Compound & Space group & System & Functional & Remark & Result & expt. \\
\hline
NaLiZnPbSe4 & Pc & - & DFT-PBEsol & doubtful & average high-frequency dielectric constant 7.454; orientationally averaged refractive index in the long-wavelength limit 2.730 & - \\
NNbO2Sr & P4mm, No. 99 & - & DFT-PBEsol & - & atomic volume 13.6 Å3/atom & - \\
Sr2Zn3 & P-3m1, No. 164 & - & DFT-r2SCAN & - & formation enthalpy -0.20 eV atom⁻¹ & - \\
MgPtRhSc & F-43m, No. 216 & - & DFT-r2SCAN & without LO-TO splitting & highest phonon wavenumber at q = 0 (without LO–TO splitting) 300 cm^-1 & - \\
SSeSi & I212121, No. 24 & - & DFT-HSE06 & - & calculated electronic band gap 3.56 eV & - \\
ZnBAlS4 & I-4 & - & DFT-r2SCAN & - & softest optical mode frequency at q = 0 (negative if unstable) 125.5 cm^-1; mean phonon thermal conductivity κph at a temperature of 300 K 14.38 W/(m·K); κL (⊥ c, 300 K) 13.08 W/(m·K); c-axis lattice thermal conductivity at room temperature 16.99 W/(m·K); Tr(κL)/3 at room temperature with zero isotopic mass variance 14.75 W/(m·K) & - \\
BaF6NaRb2 & Fm-3m, No. 225 & - & vdW-DF-cx & - & atomic volume 20.8 Å3/atom & - \\
MgCuSi & P4/nmm & - & DFT-HSE06 & - & formation enthalpy -0.13 eV atom⁻¹ & - \\
BiAsTe2S & P2/m & - & r2SCAN+D3(BJ) & - & electron band mass 0.11 m0 & - \\
HfZr2TiO8 & Pm & +3% biaxial strain in the (001) plane, other dimensions held & DFT-PBEsol & - & strain energy Es 28.03 meV/atom; average in-plane stress (σxx + σyy)/2 (tensile > 0) 7.090 GPa & - \\
Al3InSb5Sc & Imm2, No. 44 & - & PET-OMat-S (machine-learned potential) & - & G_VRH 13.73 GPa; Young's modulus (Voigt–Reuss–Hill average) 37.30 GPa; polycrystalline Poisson's ratio ν (Hill average) 0.358; longitudinal acoustic velocity (polycrystalline average) 3.787 km s⁻¹; transverse elastic wave velocity in the polycrystal 1.782 km s⁻¹; elastic Debye temperature θD 186.9 K & - \\
ErTe2Tl & R-3m, No. 166 & - & DFT-PBEsol & not the ground state & density 7.987 g/cm3; average nearest-neighbour interatomic distance 3.131 Å; average of the 6 shortest interatomic distances from the Tl site 3.354 Å & density = 7.58 g/cm³ (α-NaFeO2 type, X-ray density) \\
AsClSr2 & R-3m, No. 166 & +3% biaxial strain in the (0001) plane, other dimensions held & DFT-r2SCAN & without LO-TO splitting & highest phonon wavenumber at q = 0 (without LO–TO splitting) 155 cm^-1 & - \\
HgZnTe2 & P-4m2 & -3% biaxial strain in the (001) plane & DFT-PBEsol & - & atomic volume 30.4 Å3/atom & - \\
Br5InRb2 & P4/mmm, No. 123 & - & PBEsol+D3(BJ) & - & atomic volume 35.6 Å3/atom & - \\
hexagonal-diamond Ge & - & -1% uniaxial strain along [1-100] & GFN1-xTB (tight binding) & without LO-TO splitting & highest phonon wavenumber at q = 0 (without LO–TO splitting) 236 cm^-1 & unstrained Ge (4-layer polytype, P63/mmc): highest zone-centre phonon = 299 cm⁻¹ (powder, Raman) \\